1. AgBiI4 (Imma), +1.5% shear strain between [100] and [001]: vdW-DF calculated smallest direct gap 1.227 eV [experiment: AgBiI4 (alloy, Fd-3m): smallest direct gap = 1.8 eV (film, UV-vis absorption)]
2. In4Se3S (R3m), at 2 GPa: DFT (LDA) calculated smallest direct gap 0.158 eV
3. In3GaO6 (R3): PBE0@PBE calculated smallest direct gap 3.404 eV
4. 1T-hafnium diselenide: GW (G0W0@PBE) calculated smallest direct gap 2.140 eV [experiment: smallest direct gap = 2.02 eV (1T, reflectivity)]